DFT results

GeTi in No. 216 by PBEsol => volume per atom 23.9 Å3/atom
Ag2Sc2Se3Te in No. 42, lattice fixed to that of Ag2In2TeSe3 by HSE06 => calculated bandgap 2.08 eV
CoFe in No. 11 by LDA => electronic density of states near the Fermi level (within about 0.2 eV) 1.097 states/eV per atom, Fermi-surface average of vF 2.730 10⁵ m/s, spin polarisation in the vicinity of the Fermi level -58.78 %, largest local spin magnetic moment μ_spin 2.468 μ_B; vs experiment: Fe0.5Co0.5 (B2, Pm-3m): ordered moment 3 μB (for Fe, ordered alloy, approximate value, polarised neutron diffraction)
Heusler Ag2InLi by WC => electronic density of states near the Fermi level (within about 0.2 eV) 0.273 states/eV per atom, Fermi-surface average of vF 12.60 10⁵ m/s
MgGe2TiTe5 in P3m1, +2.25% shear strain between [1-100] and [0001] by rev-vdW-DF2 => electronic density of states near the Fermi level (within about 0.2 eV) 0.409 states/eV per atom, spin polarisation in the vicinity of the Fermi level 31.95 %, largest local spin magnetic moment μ_spin 0.246 μ_B, E(ε) − E(0) 0.347 meV atom⁻¹, shear stress component 0.190 GPa
MoNbSe4 in No. 187 by rVV10 => length of lattice vector a 3.441 angstrom, cell length c 12.82 angstrom, ρ 6.375 g/cm3, mean nearest-neighbour (NN) spacing 2.605 angstrom
Au2I3 in No. 167 by PBEsol => formation energy -0.08 eV atom⁻¹
CdMnO2 in R-3m by SevenNet-l3i5 (machine-learned potential) => bulk modulus B0 119 GPa
TiPtSi in F-43m by HSE06 => calculated Eg^dir 2.711 eV
hcp Ni by MS2 (remark: doubtful) => Fermi-surface average of vF 4.053 10⁵ m/s
GeO8Zr3 in No. 121 by PBE => volume per atom 11.2 Å3/atom; vs experiment: volume 10.91 Å³/atom (diffraction)
TiPt2NiSi4 in Pm by r²SCAN => calculated bandgap 0.00 eV
TiW4 in No. 69, under biaxial strain of +1.6% in the (001) plane, other dimensions fixed by PBEsol => calculated bandgap 0.00 eV
O6Si2Sn in No. 21 by r²SCAN => calculated bandgap 3.90 eV
HfNbO6Sr2 in No. 123 by PBE => electronic density of states near the Fermi level (within about 0.2 eV) 0.229 states/eV per atom
Zn3O4 in Fd-3m by PBEsol => volume per atom 10.6 Å3/atom
HfTiSi2 in Cmmm by LDA (remark: doubtful) => Fermi-surface average of vF 4.132 10⁵ m/s
B7N4P3 in No. 160, +1.5% equibiaxial strain in (0001) by GFN1-xTB (tight binding) => calculated Eg^dir 0.805 eV
C2SiTi in No. 160, under biaxial strain of +2% in the (0001) plane, other dimensions fixed by optB88-vdW (remark: doubtful) => conduction-band effective mass 1.02 m_e
NaLi3H4 in Pmmm, -0.75% biaxial strain in the (100) plane by PBE => lowest Γ-point phonon frequency excluding acoustic modes (imaginary reported as negative) 154.6 cm-1, one-third of the trace of the high-frequency dielectric tensor 3.838, directionally averaged long-wavelength refractive index 1.959
NbO4Y in No. 52, lattice fixed to that of BiNbO4 by PBE0@PBE => calculated bandgap 5.97 eV; vs experiment: unstrained NbO4Y (monoclinic fergusonite, C2/c): band gap 4.56 eV (powder, 300 K, diffuse reflectance)
tetragonal O4PY, lattice fixed to that of LuPO4 by HSE06@PBE => calculated bandgap 8.24 eV; vs experiment: unstrained O4PY (I41/amd): band gap 8.1 eV
BrClLiRb in No. 160 by SevenNet-l3i5+D3(BJ) (machine-learned potential) => Hill-averaged shear modulus GH 6.81 GPa, polycrystalline Young's modulus (Hill) 18.55 GPa, elastic tensor component C11 25.42 GPa, elastic tensor component C12 20.50 GPa, elastic tensor component C13 16.59 GPa, elastic tensor component C33 48.69 GPa
O6SnSr2Zr in No. 225 by PBE => formation energy -2.77 eV atom⁻¹